DFT results

TiIr [P4/mmm], -0.8% uniaxial strain along [001]
functional: vdW-DF-cx
volume: 14.7 Å³ per atom
lab value: unstrained TiIr (P4/mmm): volume = 15.21 Å³/atom (diffraction)

CsLaCdCl$_6$ (cesium lanthanum cadmium chloride) [P312, no. 149]
functional: MACE-MPA-0 (machine-learned potential)
volume: 39.4 Å³ per atom

V-Mn compound V$_4$Mn [I4/m, no. 87]
functional: DFT (PBEsol)
volume: 12.3 Å³ per atom

MgSnAs2O8 [C2/m]
functional: hybrid DFT (HSE06)
volume: 12.4 Å³ per atom

Pt-Ir compound Pt$_7$Ir [Fm$\bar{3}$m, no. 225]
functional: DFT (r2SCAN)
volume: 15.1 Å³ per atom

SnGe$_6$Se$_3$Te$_4$ [R3m, no. 160], +1.5% (0001) biaxial strain
functional: rev-vdW-DF2
volume: 26.5 Å³ per atom

Mn-Ni compound MnNi$_4$ [I4/m, no. 87]
functional: DFT (PBEsol)
volume: 10.8 Å³ per atom

TaCu5 [P-62m]
functional: DFT (r2SCAN)
volume: 12.6 Å³ per atom

FePdSe$_4$ (iron palladium selenide) [R$\bar{3}$, no. 148]
functional: PET-OMat-S (machine-learned potential)
volume: 18.3 Å³ per atom

Zr-In compound Zr$_3$In [P6$_3$/mmc, no. 194]
functional: DFT (r2SCAN)
volume: 22.5 Å³ per atom
lab value: Zr3In (Pm-3m): volume = 22.18 Å³/atom (diffraction)

InTlH$_6$ (indium thallium hydride) [Fm$\bar{3}$m, no. 225]
functional: DFT (PBEsol)
volume: 14.4 Å³ per atom

Pb$_3$HgS$_4$ (lead mercury sulfide) [P4/mmm, no. 123]
functional: revTPSS
volume: 25.3 Å³ per atom

CuAu-type CuInS$_2$, uniaxial strain ε = -0.5% along [110]
functional: PET-OMat-S (machine-learned potential)
volume: 21.7 Å³ per atom
lab value: unstrained CuInS2 (I-42d): volume = 21.04 Å³/atom (diffraction)

U-Hf compound U$_2$Hf [P6/mmm, no. 191]
functional: DFT (PBEsol)
volume: 19.6 Å³ per atom

Cu2MnSiS3Se [Cm], at 7.5 GPa
functional: PET-OMat-S (machine-learned potential)
volume: 17.8 Å³ per atom

rock-salt YSe, uniaxial strain ε = -1.6% along [001]
functional: SevenNet-l3i5 (machine-learned potential)
volume: 23.9 Å³ per atom
lab value: unstrained YSe (Fm-3m): volume = 23.76 Å³/atom (diffraction)

La$_2$CdPtO$_6$ (lanthanum cadmium platinum oxide) [R$\bar{3}$, no. 148], uniaxial strain ε = -1.2% along [1$\bar{1}$00]
functional: DFT (PBEsol)
volume: 13.5 Å³ per atom

Ru-Pt-Ni-Ga compound RuPt$_2$Ni$_2$Ga$_5$ [P4mm, no. 99]
functional: PET-OMat-S (machine-learned potential)
volume: 13.9 Å³ per atom

rock-salt InSb
functional: DFT (PBEsol)
volume: 27.3 Å³ per atom
lab value: InSb (F-43m): volume = 33.85 Å³/atom (diffraction)

Hf$_2$SC MAX phase
functional: PET-MAD-S 1.6 (machine-learned potential)
volume: 14.9 Å³ per atom

BaFCl [P4/nmm, no. 129]
functional: WC
volume: 22.2 Å³ per atom
lab value: volume = 23.25 Å³/atom (diffraction)

ordered Hg$_{0.6}$Zn$_{0.4}$Te [Cm, no. 8]
functional: DFT (r2SCAN)
volume: 32.5 Å³ per atom

TiMoN$_2$ (titanium molybdenum nitride) [P$\bar{3}$m1, no. 164]
functional: optB86b-vdW
volume: 9.8 Å³ per atom

CsCl-type TiRu
functional: DFT (r2SCAN)
volume: 14.5 Å³ per atom
lab value: volume = 14.47 Å³/atom (diffraction)